Simulation summary

triclinic Al1 Co2 Cu4 in P1
functional: EAM (force field)
B0: 90 GPa

tetragonal K1 Ni2 S2 in I4/mmm
functional: GGA-PBEsol
B0: 51 GPa

Y6AlN7 in I4/mmm
functional: PET-OMat-S (machine-learned potential)
B0: 151 GPa

tetragonal Cd5 O1 Te4 in I-4m2
functional: MACE-MPA-0 (machine-learned potential)
B0: 40 GPa

triclinic Cd2NiC10N4O8H14Cl4 in P-1
functional: HSE
B0: 17 GPa

VNi2Al in Fm-3m
functional: LDA
B0: 218 GPa

monoclinic Ta5 W2 in C2/m
functional: r²SCAN
B0: 229 GPa

tetragonal Ca1 Cu1 Ga2 Pd1 in I-4m2
functional: PET-OMAD-S (machine-learned potential)
B0: 76 GPa

tetragonal Cu2 Mn1 Sc1 in P4/mmm
functional: MACE-MPA-0 (machine-learned potential)
remark: doubtful: it relaxed to a cell whose proportions differ from the given one's by over 8%
B0: 93 GPa

IrSi2 in Fm-3m
functional: vdW-DF2
B0: 135 GPa

CoNiP in P4/nmm
functional: MACE-MPA-0 (machine-learned potential)
B0: 215 GPa

orthorhombic Bi1 Ir1 Te1 in Pmn21
functional: r²SCAN
B0: 113 GPa

tetragonal Fe5 Si3 U1 in P4/mmm
functional: GGA-PBEsol
remark: doubtful
B0: 206 GPa

monoclinic sodium hydroselenide (NaHSe) in P21/m
functional: BEEF-vdW
B0: 18 GPa

post-perovskite CaPtO3
functional: MACE-MPA-0 (machine-learned potential)
B0: 146 GPa

rhombohedral mercury(II) selenide (HgSe) in R3m
functional: PET-MAD-S 1.6 (machine-learned potential)
B0: 46 GPa
lab value: HgSe (F-43m): bulk modulus 50 GPa

trigonal Ni1 Pt1 Rh1 in P3m1
functional: SevenNet-0 (machine-learned potential)
B0: 235 GPa

orthorhombic N3 O1 Zr4 in Cmmm
functional: SevenNet-l3i5 (machine-learned potential)
B0: 232 GPa

ScPd6In2 in P-62m
functional: PET-MAD-S 1.6 (machine-learned potential)
B0: 118 GPa

GaAlAs2 in C2/m, on the lattice of GaAlP2
functional: GGA-PBEsol
B0: 109 GPa

Nb7Mn in I4/mmm
functional: GGA-PBEsol
B0: 192 GPa

hexagonal F1 I2 La1 in P63/mmc
functional: SevenNet-l3i5+D3(BJ) (machine-learned potential)
B0: 25 GPa

Li2CaGe in Fm-3m
functional: PET-OMAD-S (machine-learned potential)
B0: 39 GPa

tetragonal Ba1 F1 Sc1 Si1 in P4/nmm
functional: vdW-DF3-opt2
B0: 45 GPa